DFT results

KMn₂SbTe in I4mm, tetragonal; r²SCAN; volume per atom 29.4 Å³ per atom
RbGdO2 in R-3m; HSE06; volume per atom 17.8 Å³ per atom [measured: volume = 17.79 Å³/atom (diffraction)]
magnesium iron molybdenum oxide MgFeMo₂O₈ in C2/m, monoclinic; r2SCAN+U; volume per atom 12.7 Å³ per atom
erbium titanium boride ErTi₂B₆ in P6/mmm, hexagonal; PBE; volume per atom 9.5 Å³ per atom